Computed values

Q: What does HISS give for RhAg3Zn4 (No. 123)?
A: The near-Fermi-level density of states (DOS, window half-width ≈ 0.2 eV) is 0.199 states/eV per atom.

Q: What does r2SCAN+rVV10 give for a La atom occupying a Ba lattice site in Ba2ZnReO6 (No. 225) (1 in 8) (remark: doubtful)?
A: The substitutional energy is -1.00 eV.

Task: estimate the r²SCAN result for a Nb atom occupying an Ag lattice site in delafossite AgInO2 (No. 166) (1 in 7) (remark: doubtful: the moment doesn't fit the electron count, so bands are partly filled on this k-mesh).
Answer: calculated largest eigenvalue gap in the neighborhood of the Fermi level 0.382 eV and calculated E_LUMO − E_HOMO 0.000 eV
Experiment gives undoped AgInO2 (α, delafossite, R-3m) a band gap of 1.9 eV.

Task: estimate the r2SCAN+D3(BJ) result for a Ga atom occupying a Ge lattice site in Ti3Ir2Ge3 (No. 189) (1 in 9).
Answer: substitutional energy 0.09 eV

Q: What does GGA-PBEsol give for Mn substituting for Co (site 1 of 2) in LiCoSO4F (P-1) (1 in 4) (remark: doubtful)?
A: The calculated largest eigenvalue gap in the neighborhood of the Fermi level is 0.707 eV.

Q: What does DD-RSH-CAM give for a Te atom occupying a Ta lattice site in M-type LuTaO4 (No. 15) (1 in 4) (remark: doubtful)?
A: The calculated largest eigenvalue gap in the neighborhood of the Fermi level is 2.523 eV.

Q: What does MACE-MPA-0 (machine-learned potential) give for a neutral Sc self-interstitial in ScTi2Al4 (No. 139) (28-atom cell, from the pure elements)?
A: The formation energy is 2.12 eV.

Task: estimate the rVV10 result for GdTe3 (No. 63).
Answer: unit cell dimension a 4.400 Å, b lattice parameter 26.19 Å, cell parameter along the c axis 4.394 Å, D_calc 7.084 g/cc, average nearest-neighbour interatomic distance 3.175 Å and average spacing between adjacent layers 13.10 Å
In the lab, it shows a = 4.316, b = 25.6, c = 4.325 Å (295 K, X-ray diffraction, on the paper's own axes).

Task: estimate the GGA-PBEsol result for a Ti atom occupying a Ta lattice site in TaSi2 (No. 151) (1 in 9).
Answer: substitutional energy -0.43 eV

Task: estimate the GGA-PBEsol result for CaPbCu2As2F2 (No. 74).
Answer: volume per atom 17.1 Å³ per atom

Q: What does PBEsol+DMFT give for V2Mn3CoSi2 (No. 160)?
A: The long-time d-shell moment in the paramagnet (maximum over sites) is 0.105 Bohr magnetons, the maximum equal-time d-shell moment is 1.807 Bohr magnetons and the mass enhancement m*/m is 1.262.

Q: What does HSEsol give for a (010) slab of Ca2AlGeAs (No. 11) (16.9 Å film)?
A: The E_vac − E_VBM is 3.94 eV.

Task: estimate the r2SCAN+rVV10 result for a neutral Te-site vacancy (site 2 of 4) in HfSnS2Te2 (No. 156) (36-atom cell, from the pure elements) (remark: doubtful: it includes the strain energy of another functional's geometry).
Answer: formation energy 3.17 eV

Task: estimate the AM05 result for a Sb atom occupying a Pd lattice site in PdSe2 (No. 205) (1 in 8) (remark: doubtful: it includes the strain energy of another functional's geometry).
Answer: substitutional energy 1.13 eV

Q: What does r²SCAN give for a neutral O interstitial in LiLa2RuO6 (P21/c) (40-atom cell) (remark: not the ground state)?
A: The net μ_spin per cell is 12 Bohr magnetons.

Task: estimate the SevenNet-l3i5+D3(BJ) (machine-learned potential) result for a Bi atom occupying a Sn lattice site in kesterite-type Cu2ZnSnSe4 (1 in 4).
Answer: substitutional energy 0.64 eV

Task: estimate the v2-sregTM result for FePb (No. 191).
Answer: near-Fermi-level density of states (DOS, window half-width ≈ 0.4 eV) 0.636 states/eV per atom, spin polarisation near the Fermi level -17.65 % and max. atomic spin moment ms 2.420 Bohr magnetons

Q: What does HSE give for CaGaBSnO6 (R3)?
A: The volume per atom is 12.1 Å³ per atom.

Task: estimate the HSE result for neutral antisite Ca on the Al sublattice in Ca2PtAl3 (No. 166) (24-atom cell).
Answer: near-Fermi-level density of states (DOS, window half-width ≈ 0.4 eV) 0.365 states/eV per atom

Q: What does GGA-PBEsol give for a (010) slab of Ag2SiTe3 (No. 14) (3.6 Å film)?
A: The E_vac − E_VBM is 5.28 eV.

Task: estimate the HSE result for neutral antisite Y on the Ni sublattice in YNi2Zn3 (No. 191) (36-atom cell).
Answer: near-Fermi-level density of states (DOS, window half-width ≈ 0.4 eV) 0.422 states/eV per atom

Task: estimate the PET-OMAD-S (machine-learned potential) result for a neutral Ga-site vacancy (site 1 of 3) in Y2RuPt3Ga4 (No. 115) (30-atom cell, from the pure elements).
Answer: formation energy 1.57 eV

Task: estimate the SevenNet-l3i5 (machine-learned potential) result for Ti2NbAl3 (P-3m1) (remark: without LO-TO splitting).
Answer: highest optical phonon frequency at Γ 378 1/cm

Task: estimate the r2SCAN+SOC result for a Sb atom occupying a P lattice site (6-fold site) in MgV6P4 (No. 187) (1 in 12).
Answer: near-Fermi-level density of states (DOS, window half-width ≈ 0.4 eV) 0.770 states/eV per atom